[r²SCAN] orthorhombic Hf3N4 (hafnium(IV) nitride) [Cmcm]: bulk modulus = 250 GPa; vs measured: Hf3N4 (phase not stated): bulk modulus 227 GPa
[r2SCAN+rVV10] tetragonal O9SrV4 [P4/n]: formation energy = -2.81 eV per atom
[r2SCAN+rVV10] tetragonal Bi2InSr [P4/mmm], (212)-oriented surface: work function = 3.61 eV
[the study of adsorption in BEEF-vdW (on RPBE's structures)] hexagonal Cu3Si (tricopper silicide) [P63/mmc], (0001)-oriented surface: spread of the adsorption energy of S over BEEF-vdW's ensemble = 0.19 eV
[r²SCAN] tetragonal BiInO4 [I41md]: computed band gap = 0.00 eV
[r2SCAN with the RPA's correction] tetragonal AlCaLaO4 [I4mm], neutral vacant O site (Va_O): energy of a vacancy of the most electronegative element with the RPA's correction = 6.97 eV
[r²SCAN] orthorhombic B6V5 [Cmmm]: density = 5.59 g/cm³, energy above competing phases = 4 meV/atom, cohesive energy = 6.39 eV/atom, states at Fermi level = 0.34 per eV per atom
[r2SCAN+rVV10] monoclinic InTe4Zr2 [P2/m]: bulk modulus = 29 GPa
[HSE] orthorhombic Bi2WO6 (bismuth tungstate) [Aea2]: formation energy = -1.65 eV per atom; vs measured: Bi2WO6 (Pca21): formation enthalpy -1441 kJ/mol (oxide-melt solution calorimetry)
[HSEsol] cubic spinel zinc indate: computed band gap = 3.01 eV
[r²SCAN] monoclinic Ge4Ni3Pt [P21/m]: formation energy = -0.32 eV per atom
[LDA] tetragonal Hf4N4Ta [I4/m], (310)-oriented surface: surface energy = 2.08 J/m²
[the study of adsorption in HSE06 (starting from r2SCAN+rVV10's structures)] CsNdTe2 [R-3m], (10-14) surface: adsorption energy of CO by HSE06 = -0.39 eV
[r²SCAN] tetragonal CdGa2GeN4 [I-42m]: computed band gap = 1.62 eV
[GGA-PBEsol] Zr7N8 [P-1]: density = 6.71 g/cm³, energy above competing phases = -7 meV/atom, states at Fermi level = 0.23 per eV per atom
[r2SCAN+rVV10] Ti2Ge [I4/mmm]: volume = 16.1 Å³ per atom
[r2SCAN, harmonic] Sc16PtCu32Ga15 [Im-3m]: lowest optical phonon at Γ (negative if imaginary) by r2SCAN = 31 cm⁻¹, highest phonon at Γ without the LO shift by r2SCAN = 288 cm⁻¹, lowest phonon among the waves that double the cell (negative if imaginary) by r2SCAN = 51 cm⁻¹, most imaginary phonon (negative, or 0 if there is none) by r2SCAN = 0 cm⁻¹, top of the phonon spectrum by r2SCAN = 288 cm⁻¹, mean phonon frequency by r2SCAN = 155 cm⁻¹
[r2SCAN+D4] 4H-gallium selenide: shear modulus = 19 GPa, Young's modulus = 47 GPa
[r²SCAN] Zr3Zn2O [P4132], (110) surface: work function = 3.60 eV
[r2SCAN+U] monoclinic BeFe4Mg3O48P16 [P2]: magnetic moment = 0.00 μB per atom
[GGA-PBEsol] orthorhombic TeTi2 [Pnma]: magnetic moment = 0.00 μB per atom
[r2SCAN+U] orthorhombic Pb5Zr2Ti3O15 (PZT 40/60) [Pmm2], neutral vacant O site (Va_O), O-rich: formation energy = 5.09 eV
[r2SCAN+rVV10] tetragonal Hg2SiTe4 [I-4]: shear modulus = 17 GPa, Young's modulus = 44 GPa
[r2SCAN+rVV10] rhombohedral MoRu3Y2 [R-3m] (remark: the magnetic order is undecided): largest atomic moment = 0.30 μB, magnetisation = 0.08 T, size of the spin polarisation at Fermi level = 8 %, lead of parallel spins over the best other order = 0.0 meV per magnetic atom
[r²SCAN] cubic N4TaZr3 [Pm-3m], (100)-oriented surface: surface energy = 1.56 J/m²
[r²SCAN] SrAg8Al4 [I4/mmm]: formation energy = -0.18 eV per atom
[r2SCAN+rVV10] monoclinic Al2Cu2SeTe3 [C2], (001)-oriented surface: surface energy = 0.57 J/m²
[r²SCAN] ScIn2 [Cmmm], (131) surface (remark: on (131), next to Sc): barrier to splitting adsorbed NH3 in r2SCAN = 1.10 eV, barrier to splitting gaseous NH3 in r2SCAN = 0.04 eV, transition-state energy for splitting NH3 in r2SCAN = 0.044 eV
[r²SCAN] orthorhombic Ge3SiTi2 [Pmma], S in an interstitial position (S_i): volume that one added S atom takes up = 33.7 Å³, change of the cell's net moment with one S atom added = 0.00 μB
[r²SCAN] orthorhombic Cu5La2Pd5 [Cmmm]: density = 9.22 g/cm³, energy above competing phases = 18 meV/atom, cohesive energy = 4.48 eV/atom, states at Fermi level = 0.41 per eV per atom
[r2SCAN+U, at the ground state's structure] orthorhombic Ba3ZnB5O10(PO4) (BZBP) [Pmn21]: estimated depth of Ce³⁺'s 5d level below the conduction band = 1.46 eV
[the study of adsorption in HSE06+D4 (starting from r2SCAN+rVV10's structures)] monoclinic AsAuTe [C2/m], (100)-oriented surface: adsorption energy of Cl by HSE06+D4 = 0.51 eV